| compound | space group | case | functional | remark | result | measured |
|---|---|---|---|---|---|---|
| ReO3-type WO3 | - | +1.6% strain applied along the [001] axis | LDA | - | calculated band gap 0.51 eV | unstrained WO3 (phase not stated): band gap = 2.8 eV (indirect, approximate) |
| monoclinic Ir6MoTi5 | Pm | +1.5% (010) biaxial strain | PBEsol | - | average volume per atom 14.9 Å³ per atom | - |
| Ni2Cu2In3Sn | Pmm2 | - | PET-OMat-S (machine-learned potential) | without LO-TO splitting | top zone-centre optical mode 210 cm^-1 | - |
| hexagonal NbBiSi2 | P6_3mc | - | r2SCAN+D3(BJ) | - | formation enthalpy 0.70 eV per atom | - |
| GeO2 | Pccn | +4.5% biaxial strain in the (001) plane | PBEsol | - | calculated E_g (direct) 2.473 eV | unstrained GeO2 (rutile, P42/mnm): band gap = 4.68 eV (10 K, optical absorption) |
| rhombohedral ScLiS2 | R-3m | -2% (0001) biaxial strain | PBEsol | - | out-of-plane strain normal to (0001) 1.196 % | - |
| Chevrel-phase Mo6BaS8 | - | - | PBEsol | - | average volume per atom 18.8 Å³ per atom | volume = 19.54 Å³/atom (177 K, diffraction) |
| tetragonal W3Hf2N5 | I4/mmm | - | MACE-MPA-0 (machine-learned potential) | without LO-TO splitting | top zone-centre optical mode 558 cm^-1 | - |
| hexagonal Sn2CuAu | P-6m2 | - | PET-OMat-S (machine-learned potential) | - | formation enthalpy -0.13 eV per atom | - |
| PtPd2NiSi4 | Pm | -2% biaxial strain in the (001) plane | LDA | - | lattice constant a 5.314 angstrom; cell length b 3.393 angstrom; cell parameter along the c axis 5.976 angstrom; volumetric mass density 8.922 g/cm^3; mean NN distance 2.349 angstrom; minimum first-shell coordination distance d_min of Pd 2.373 angstrom | - |
| B2 RuSi | - | +3% (110) biaxial strain | PW91 | - | strain energy E_s 24.00 meV atom⁻¹; average in-plane stress (σ_xx + σ_yy)/2 (tensile > 0) 9.759 GPa | - |
| orthorhombic TiP2S6 | Fdd2 | - | LAK | - | calculated band gap 1.82 eV | - |
| MoSeTe | - | two-dimensional structure, uniaxial ΔL/L_0 = -0.75% along the in-plane direction orthogonal to a shortest lattice vector | revPBE | doubtful | electron affinity χ 4.15 eV | - |
| tetragonal Bi2LuO4Cl | P4/mmm | - | PBE | - | lowest optical phonon frequency at Γ (imaginary shown as negative) 53.31 cm^-1; average ε_∞ 5.445 | - |
| orthorhombic Zr3N2O3 | Cmcm | -1.2% (001) biaxial strain | PBE | - | harmonic mean of the directional hole effective masses 0.765 m_e; strain energy E_s 4.957 meV atom⁻¹; average in-plane stress (σ_xx + σ_yy)/2 (tensile > 0) -4.396 GPa | - |
| hexagonal ordered Sn0.5Ge0.5 | P6_3mc | - | PBE | - | lattice constant a 4.382 angstrom; cell parameter along the c axis 7.207 angstrom; volumetric mass density 5.303 g/cm^3; mean NN distance 2.686 angstrom | - |
| NaLi2VF8 | Cmcm | - | PBE+U | - | largest single-site spin moment (m_max) 0.000 μB | - |
| rhombohedral CdSiN2 | R3m | +1% (0001) biaxial strain | r2SCAN | - | strain energy E_s 2.063 meV atom⁻¹; average in-plane stress (σ_xx + σ_yy)/2 (tensile > 0) 2.778 GPa | - |
| B1 BeTe | - | - | PBE+D3(BJ) | - | N(E) within ~0.2 eV of E_F 0.299 states/eV per atom; mean Fermi velocity ⟨v_F⟩ 7.024 10⁵ m/s; energy difference ΔE with respect to the wurtzite phase 439.6 meV atom⁻¹ | - |
| Mn2Fe3PdNi4 | P4mm | - | MACE-MPA-0 (machine-learned potential) | - | formation enthalpy -0.02 eV per atom | - |
| Sr2NiMoO6 | I4/m | +3% uniaxial strain along [100] | r2SCAN | - | average volume per atom 12.3 Å³ per atom | unstrained Sr2NiMoO6 (I4/m): volume = 12.16 Å³/atom (diffraction) |
| tetragonal TiZrBa2O6 | P4mm | under an applied pressure of 6 GPa | rigid-ion Morse (force field) | doubtful | average volume per atom 13.3 Å³ per atom | - |
| BaPbGe2O6 | P4/mmm | - | HSE03 | - | calculated E_g (direct) 1.591 eV | - |
| orthorhombic MnSeO4 | Cmcm | FM | r2SCAN | - | net magnetic moment μ 0.83 Bohr magnetons per atom | - |
| tetragonal Al2GaAs3 | I-4m2 | -1% strain applied along the [001] axis | PBEsol | - | harmonic mean of the directional hole effective masses 0.181 m_e; strain energy E_s 0.537 meV atom⁻¹; uniaxial stress (tension positive) -0.716 GPa | - |
| orthorhombic PtCoFe2 | Pmmm | - | r2SCAN | - | N(E) within ~0.2 eV of E_F 0.806 states/eV per atom; mean Fermi velocity ⟨v_F⟩ 3.458 10⁵ m/s; DOS spin polarization near E_F -67.27 %; largest single-site spin moment (m_max) 3.023 μB | - |
| orthorhombic PtMnSr | Pmc2_1 | - | PBE | - | lattice constant a 4.391 angstrom; cell length b 8.304 angstrom; cell parameter along the c axis 7.555 angstrom | - |
| zinc-blende BeS | - | -0.75% strain applied along the [001] axis | HSE06@PBE | - | calculated band gap 4.01 eV | unstrained BeS (F-43m): band gap = 5.5 eV |
| hexagonal Mn2Ti | P6_3/mmc | -1% (0001) biaxial strain | PBEsol | - | lattice constant a 4.626 angstrom; cell parameter along the c axis 7.796 angstrom; volumetric mass density 7.253 g/cm^3; mean NN distance 2.423 angstrom; minimum first-shell coordination distance d_min of Ti 2.716 angstrom; longest center-to-vertex distance in the Ti coordination polyhedron 2.911 angstrom | unstrained Mn2Ti (P63/mmc): a = 4.833, c = 7.938 Å (diffraction) |
| HfCoNi2Si4 | Pm | +1% uniaxial strain along [100] | PBEsol | - | longest center-to-vertex distance in the Co coordination polyhedron 2.450 angstrom; average lateral strain -0.387 % | - |
| HfSiN2O | Cm | - | PBE | - | calculated band gap 3.21 eV | - |
| LuTlSe2 | R-3m | on the lattice of ScTlSe2 | HSE03 | - | calculated band gap 1.01 eV | - |